Calculated properties

GGA-PBE predicts that Sb substituting for Cd (site 5 of 5) in Cd5HgZn2Se8 (P3m1) (6.67% Sb) (remark: doubtful) has a net magnetic moment of the simulation cell (spin only) of 0.334 Bohr magnetons and a max. atomic spin moment m_s of 0.066 Bohr magnetons.

PET-MAD-S 1.6 (machine-learned potential) gives a neutral vacancy on the Cd sublattice in PbCdSe2 (R-3m, No. 166) (28-atom cell, μ_i = μ_i(pure element)) a formation enthalpy of 2.0 eV.

SevenNet-l3i5 (machine-learned potential) predicts that a neutral Hf-on-Sn antisite in HfSnO4 (I4_1md, No. 109) (24-atom cell, μ_i = μ_i(pure element)) has a formation enthalpy of -5.8 eV.

r²SCAN gives Zr at the Y position in cubic Laves phase YIr2 (x_Zr = 25%) a unit-cell edge length a of 7.509 Å, an average distance from the impurity site to the 16 nearest atoms of 3.127 Å and a relative variation of the volume per atom of -1.535 %.

PBE+D3(BJ) gives a sheet of Sb4S3Te3 (C2/m) (1 layer) an enthalpy of formation of -0.1 eV atom⁻¹.

GGA-PBE predicts that S at the N position in B1 hafnium(III) nitride (1-in-16 replacement) has a mean density of states in a window of roughly ±0.4 eV centred on E_F of 0.308 states/eV per atom.

GGA-PBE predicts that NbW(010) surface (Cmmm, No. 65) (4.6 Å thick film) has an average distance from each atom to its closest neighbor of 2.682 Å, a height difference between the highest and lowest nuclei in the film of 2.294 Å and a shortest interatomic distance d_min of 2.557 Å.

r²SCAN predicts that a neutral Zn-on-Li antisite in LiZn3 (P6_3/mmc, No. 194) (24-atom supercell, Zn-rich conditions) has a formation enthalpy of -0.1 eV.

PBE+D3(BJ) predicts that WMoAs2I2 (Pm) has a unit-cell edge length a of 6.127 Å, a length of lattice vector b of 3.414 Å, a unit-cell parameter c of 12.89 Å, a mass density of 8.440 g/cm^3, an average distance from each atom to its closest neighbor of 2.642 Å and a β angle of the conventional unit cell of 93.96 °.

HSE06@PBE gives N at the O position (3-fold site) in polar orthorhombic zirconium(IV) oxide (1-in-16 replacement) (remark: doubtful: differences from other cells or methods may come from unequal k-meshes, smearings or other settings) a max. atomic spin moment m_s of 0.265 Bohr magnetons.

r2SCAN+D3(BJ) gives beta-trisilicon tetranitride(0001) surface (7.3 Å thick film) an electron affinity (EA) of 3.7 eV. Measurements on Si3N4 (amorphous) find an electron affinity of 2.1 eV.

GGA-PBE predicts that γ-titanium monoaluminide (P4/mmm, No. 123) has a mean density of states in a window of roughly ±0.2 eV centred on E_F of 0.916 states/eV per atom and an average band velocity magnitude at E_F of 3.643 10⁵ m/s.

GGA-PBEsol gives neutral Li at an interstitial site in elemental selenium (P3_121, No. 152) (27-atom supercell at -1% (0001) epitaxial strain) a largest host-atom relaxation distance of 0.244 Å.

LDA predicts that metallic silver(111) surface (Fm-3m, No. 225) (9.6 Å thick film) has an E_vac − E_F of 4.8 eV. Experiment gives the (111) surface of Ag (Fm-3m) a work function of 4.62 eV (fcc, (111) face, 295 K, UPS secondary electron cut-off).

HSE06+D3(BJ) gives the (010) surface of Mg4Se3Te (Cm) (6.5 Å film) a calculated band gap E_g of 3.6 eV.

GGA-PBEsol gives Ga2NAs (P3m1) an atomic volume of 17 Å3/atom.

GGA-PBE gives TaNbP2(100) surface (Imm2, No. 44) (10.0 Å thick film) a γ_surf of 2.7 J m⁻².

PET-MAD-S 1.6 (machine-learned potential) gives SnSi2 (Imm2) an enthalpy of formation of 0.1 eV atom⁻¹.

GGA-PBE predicts that Si at the As position in Li2Mg3As2S (P4/mmm, No. 123) (1-in-8 replacement) has a unit-cell edge length a of 3.852 Å, a unit-cell parameter c of 9.815 Å, an average distance from the impurity site to the 9 nearest atoms of 2.765 Å and a relative variation of the volume per atom of 0.162 %.

GGA-PBE gives Ge at the Al position in MgZnAl4O8 (I-4m2, No. 119) (1-in-8 replacement) (remark: doubtful: it includes the strain energy of another functional's geometry) a substitutional energy of 5.8 eV.

MACE-MPA-0 (machine-learned potential) gives SnWO5 (Pmc2_1, No. 26) (remark: doubtful) a Debye characteristic temperature from elastic data of 455.3 K.

GGA-PBE predicts that MnP-type nickel monogermanide(010) surface (3.4 Å thick film) has a mean density of states in a window of roughly ±0.2 eV centred on E_F of 0.757 states/eV per atom.

PET-OMat-S (machine-learned potential) predicts that WMoSi4 (P4/mmm) has an atomic volume of 14 Å3/atom.

PBEsol+D3 gives BiInSe3 (P21/m) (remark: doubtful: it includes the strain energy of another functional's geometry) an enthalpy of formation of -0.4 eV atom⁻¹.

r²SCAN gives Nb4CN (P2_1/m, No. 11) an atomic volume of 14 Å3/atom.

PBE+D3 gives Ga2AlP2As(11-20) surface (P3m1, No. 156) (3.9 Å thick film) an electron affinity (EA) of 3.6 eV.

LDA predicts that the (11-20) surface of In2GaAs3 (P3m1) (4.2 Å film) (remark: doubtful: it includes the strain energy of another functional's geometry) has a γ_surf of 0.5 J m⁻².

LDA gives GeCSi8 (P1, No. 1) (remark: doubtful: it includes the strain energy of another functional's geometry) a formation energy referenced to the Cm phases of GeSi4 and CSi4 of 51.29 meV per atom.

GGA-PBEsol predicts that In substituting for Ti (site 1 of 2) in HfZrTi2Se8 (Pmm2) (1 in 4) (remark: doubtful) has a substitutional energy of 2.4 eV.

GGA-PBEsol gives Ga2LuScO6 (Cm, No. 8) (remark: doubtful) a directionally averaged hole effective mass (harmonic mean) of 1.611 mₑ.

PBEsol+D3(BJ) gives a neutral vacancy on the O sublattice (site 2 of 3) in BaSr4O5 (Immm, No. 71) (supercell size: 30 atoms) (remark: doubtful: a missing or small moment may come from starting with too little spin, or none) a calculated widest gap in the density of states around E_F of 2.150 eV and a calculated energy of the lowest unoccupied state relative to the highest occupied state of 0.000 eV.

GGA-PBE gives 3C-SiC (F-43m) a calculated band gap E_g of 1.4 eV. When it is measured, the band gap is 2.4 eV (3C, 300 K).